Formula; Symmetry; Case; Functional; Remark; Result; expt.
L21 NbCo2Al; -; -; hybrid DFT (HSE06); -; "mean density of states in a window of roughly ±0.4 eV centred on EF 0.243 states/eV per atom; near-EF spin polarization 28.62 %; maximum local spin moment 1.383 μB"; ordered moment = 0.67 μB (for Co)
Ba4SnSi3Ge4; P1; -; DFT (PBEsol); -; E_f -0.5 eV per atom; -
cobalt nickel copper silicide (CoNiCuSi); F-43m; gold on the cobalt site (AuCo), on 1 of 8 sublattice sites; DFT (r2SCAN); doubtful; net spin magnetic moment per cell 9.422 μB; -
Ti-Mn-Ir-Zn compound TiMnIrZn; F-43m; -; DFT (PBEsol); -; calculated energy gap 0.0 eV; -